PBEsol gives P substituting for Ge in SnGe [R-3m] (7.14% P) a DOS within ~0.4 eV of EF of 0.123 states/eV per atom. PBEsol predicts that a (100)-oriented orthorhombic HfTiN surface [Cmmm] (10.4 Å film) has a mean nearest-neighbour (NN) spacing of 2.107 Å, a vertical distance between the film's topmost and bottommost nuclei of 9.443 Å and a minimum interatomic distance of 2.002 Å. PBEsol gives the (10-10) surface of MgAl [R-3m] (4.4 Å film) a surface energy σ of 0.9 J m⁻². RPBE predicts that a thin film exposing the (110) face of LiRuGa₂ (about 11 Å thick, with In for the outermost Ga) has a calculated band gap of 0.0 eV. PBE gives substitutional Ni in Mo (1 in 32) a DOS within ~0.4 eV of EF of 0.729 states/eV per atom. PBE gives the (010) surface of GaAl2P3 [Imm2] (11.6 Å film) (remark: doubtful: it includes the strain energy of another functional's geometry) a surface energy σ of 1.0 J m⁻². r2SCAN predicts that substitutional Zr on the Ti site in monoclinic TiW₇ [P2/m] (1 in 4) has an energy of substitution of 0.9 eV. EAM (force field) gives a (110)-oriented orthorhombic Fe₂CoCu surface [Pmmm] (8.3 Å film) a surface energy σ of 1.5 J m⁻². PBE predicts that a neutral Ba vacancy in tetragonal BaZrO₃ [I4/mcm] (30-atom cell) has a calculated width of the largest electronic gap close to EF of 3.182 eV and a calculated HOMO-LUMO gap of 0.000 eV. When undoped BaZrO3 (perovskite, Pm-3m) is measured, the band gap is 5.0 eV (powder, optical spectroscopy). PBEsol gives a thin film exposing the (010) face of TiPtSi₂ (about 9 Å thick (on the ordered crystal's own axes), with Ge for the outermost Si) a vacuum work function of 4.6 eV. PBE+D3(BJ) predicts that an isolated sheet of rhombohedral SbGaSe₂Te [R3m] (2 layers) has a mean nearest-neighbour (NN) spacing of 2.763 Å, a distance between the outermost atomic planes of 16.08 Å and an average interlayer distance d of 9.464 Å. HSE06@PBE predicts that β-Ga₂O₃ [C2/m] has a calculated band gap of 4.0 eV. Experiment gives it a band gap of 4.98 eV. LDA predicts that the (11-20) surface of CdZnTe2 [P3m1] (6.6 Å film) has an E_vac − E_VBM of 5.6 eV. LDA predicts that a (100)-oriented monoclinic Sc₄AlN₅ surface [C2/m] (18.2 Å film) (remark: doubtful: it includes the strain energy of another functional's geometry) has a surface energy σ of 3.7 J m⁻². PBEsol predicts that a (0001)-oriented hexagonal LuAl₃ surface [P6₃/mmc] (4.6 Å film) has a surface energy σ of 1.3 J m⁻². PBE gives a (11-20)-oriented rhombohedral PbSnSe₂ surface [R-3m] (4.3 Å film) a surface energy σ of 0.1 J m⁻². PBE gives a neutral Pb vacancy in trigonal PbGe₇ [P3m1] (32-atom cell, Ge-rich) a defect formation enthalpy ΔHf of 1.4 eV. vdW-DF-C09 predicts that a (001)-oriented epsilon-FeSi-type NiSi surface (8.9 Å film) has a vacuum work function of 4.8 eV. Experiment gives NiSi (Pnma) a work function of 4.84 eV (approximate value). MACE-MPA-0+D3(BJ) (machine-learned potential) predicts that substitutional Zn on the In site (site 2 of 3) in a sheet of In₅GaS₆ (1 in 15) has an energy of substitution of 0.4 eV. MACE-MPA-0 (machine-learned potential) gives a neutral I vacancy in vacancy-ordered double perovskite Cs₂SnI₆ (36-atom cell, from the pure elements) a defect formation enthalpy ΔHf of 0.6 eV. PBEsol predicts that a neutral Al vacancy (site 1 of 3) in trigonal Ga₃Al₃PSb₅ [P3m1] (36-atom cell) (remark: doubtful: the moment doesn't fit the electron count, so bands are partly filled on this k-mesh) has a total spin moment per cell of 0.634 μB and a largest on-site spin moment of 0.122 μB. rev-vdW-DF2 gives rhombohedral YHf₂B₆ [R-3m] a volume per atom of 10 Å³/atom. PET-OMat-S (machine-learned potential) predicts that AuCoNi2Sn4 [P2/m] has a transverse wave speed cT in a polycrystalline solid of 1.974 km s⁻¹ and a Debye characteristic temperature from elastic data of 248.3 K. PBE predicts that tetragonal KLi₂PS₄ [I-42m] has a volume per atom of 22 Å³/atom. PBEsol gives the (100) surface of In [I4/mmm] (15.4 Å film) a surface energy σ of 0.5 J m⁻². Experimentally, In (I4/mmm) has a mean surface energy of 0.674 J/m² (high temperature, near melting point). PET-OMat-S (machine-learned potential) gives ZrTiSi2 [Pmc21] (remark: without LO-TO splitting) a highest phonon wavenumber at q = 0 (without LO–TO splitting) of 416 cm^-1. HSE06@PBE predicts that an isolated sheet of hexagonal GaSe [P-6m2] (3 layers) has a calculated minimum direct band gap of 1.952 eV. When bulk GaSe (P-6m2) is measured, the smallest direct gap is 2.13 eV (10 K, quoted from Cingolani 1988). LDA gives orthorhombic Cd₂ZnSeTe₂ [Imm2] a cell parameter a of 4.317 Å, a lattice parameter b of 4.349 Å, a cell length c of 18.43 Å, a ρ of 5.992 g cm⁻³, a mean nearest-neighbour (NN) spacing of 2.615 Å and a minimum interatomic distance of 2.487 Å. LDA gives neutral antisite Nb on the Al sublattice (next to 8 Al, 2 Nb and 2 W) in tetragonal NbWAl₆ [P4/mmm] (32-atom cell) a DOS within ~0.4 eV of EF of 0.418 states/eV per atom. LDA predicts that a (010)-oriented orthorhombic Mg₅ZnO₆ surface [Cmmm] (6.3 Å film) has an E_vac − E_CBM of 2.0 eV. PBE+D4 predicts that monoclinic Li₃PSeS₃ [Cm] has a ΔHf of -0.9 eV/atom. rev-vdW-DF2 gives a neutral Al interstitial in Al2PSb [P3m1] (36-atom cell, from the pure elements) (remark: doubtful: it includes the strain energy of another functional's geometry) a defect formation enthalpy ΔHf of 2.3 eV.